DFT results

ScAu6Zn (P4/mmm) / SevenNet-l3i5 (machine-learned potential) (remark: without LO-TO splitting) / highest optical phonon frequency at Γ 182 1/cm
monoclinic W18O49, (001) plane strained biaxially by +0.75% / optB86b-vdW / D(E) averaged from about 0.4 eV below to about 0.4 eV above EF 0.192 states/eV per atom
Pb3GeSe4 (R-3m, No. 166) / r2SCAN meta-GGA / heat of formation -0.52 eV atom⁻¹
TaW2Pb (Ama2) / vdW-DF-cx / D(E) averaged from about 0.2 eV below to about 0.2 eV above EF 0.492 states/eV per atom
rock-salt SnSe (Fm-3m), +0.75% biaxial strain in the (111) plane / CHGNet 0.3.0 (machine-learned potential) / strain-induced change in total energy 0.096 meV per atom / mean in-plane stress (negative in compression) 0.065 GPa
TaRuPt4 (F-43m) / r2SCAN meta-GGA / spin polarization near the Fermi level -29.64 % / VRH shear modulus G 111.2 GPa / E_VRH 291.4 GPa / elastic stiffness constant C11 377.5 GPa / elastic stiffness constant C12 193.5 GPa / elastic stiffness constant C44 126.3 GPa
ScRhSnAl4 (P4/mmm, No. 123), (100) plane strained biaxially by +0.5% / HSE06 hybrid DFT / cell volume per atom 17.9 Å3/atom
beta1-Cu3Al / DFT-LDA / D(E) averaged from about 0.2 eV below to about 0.2 eV above EF 0.258 states/eV per atom / average band velocity magnitude at EF 12.01 10⁵ m/s
InAlB2N4 (P3m1, No. 156) / TASK / theoretical Eg 1.50 eV
Co4Ag3 (I4/mmm, No. 139) / r2SCAN meta-GGA (remark: doubtful: it relaxed to a cell whose proportions differ from the given one's by over 8%) / D(E) averaged from about 0.2 eV below to about 0.2 eV above EF 0.612 states/eV per atom / spin polarization near the Fermi level -57.92 % / max. atomic spin moment ms 2.027 Bohr magnetons
alpha-Fe2O3 / DFT (PBEsol) (remark: doubtful) / heat of formation -1.25 eV atom⁻¹; vs lab value: formation enthalpy = -824.2 kJ/mol (haematite, 298.15 K)
InLiS (R-3m) / r2SCAN meta-GGA / heat of formation -0.53 eV atom⁻¹
Sr5N2Se2 (C2/m, No. 12) / DFT-LDA / effective mass of electrons 0.21 m_e
V2FeIr3 (Cmmm, No. 65) / r2SCAN meta-GGA (remark: doubtful) / cell volume per atom 13.5 Å3/atom
Ti2Mn2Ir2GaAl (P-4m2, No. 115), cell parameters taken from Ti2Mn2Co2GaAl / HSE06 hybrid DFT / max. atomic spin moment ms 1.235 Bohr magnetons
Ra4SrTe5 (R-3m), on the lattice of Ba4SrTe5 / r2SCAN meta-GGA / effective mass of electrons 0.37 m_e
C13H6F4O4S (P212121) / rVV10 / bulk modulus B0 15 GPa
Ti2W3Ni (C2, No. 5) / AM05 / D(E) averaged from about 0.2 eV below to about 0.2 eV above EF 0.931 states/eV per atom
MoInOF2 (P4/mmm, No. 123) / DFT-LDA / D(E) averaged from about 0.2 eV below to about 0.2 eV above EF 0.604 states/eV per atom
Ti3VSe8 (P-3m1, No. 164) / rev-vdW-DF2 / net spin moment 0.08 Bohr magnetons per atom
AcRuCoO6 (P312, No. 149), (10-10) plane strained biaxially by -2% / PET-OMat-S (machine-learned potential) / strain-induced change in total energy 6.067 meV per atom / mean in-plane stress (negative in compression) -3.586 GPa
In4GaPSb4 (R3m, No. 160) / vdW-DF-cx / cell volume per atom 32.7 Å3/atom
Ba5SrLa2Zn8 (I4/mmm) / HSE12 (remark: doubtful) / D(E) averaged from about 0.4 eV below to about 0.4 eV above EF 0.684 states/eV per atom
V9Nb2 (C2/m, No. 12) / r2SCAN meta-GGA / cell volume per atom 14.2 Å3/atom
Mg3Y3RhCuZn (P-6) / r2SCAN meta-GGA / theoretical Eg 0.00 eV
VPtS2Se2 (Pm) / HSE06+D3(BJ) / max. atomic spin moment ms 1.286 Bohr magnetons
TiTa4Fe5 (P4/mmm) / DFT-LDA / net spin moment 0.34 Bohr magnetons per atom
Ba4CuAgAu2O8 (I4/mmm) / r2SCAN meta-GGA / theoretical Eg 0.00 eV
Ta3Pb (I-42m) / DFT (PBEsol) / cell volume per atom 19.7 Å3/atom
Cr5Mo4Fe (P4/mmm, No. 123) / MS-PBEl (remark: doubtful: it includes the strain energy of another functional's geometry) / heat of formation 0.17 eV atom⁻¹
Fe10CoPd (C2/m, No. 12), uniaxial strain ∥ [010]: +1% / PET-OMat-S (machine-learned potential) / cell volume per atom 12.0 Å3/atom
C3H9ClSi (P21/m, No. 11) / SevenNet-0+D3(BJ) (machine-learned potential) / cell volume per atom 10.3 Å3/atom; vs lab value: volume = 11.72 Å³/atom (157 K, diffraction)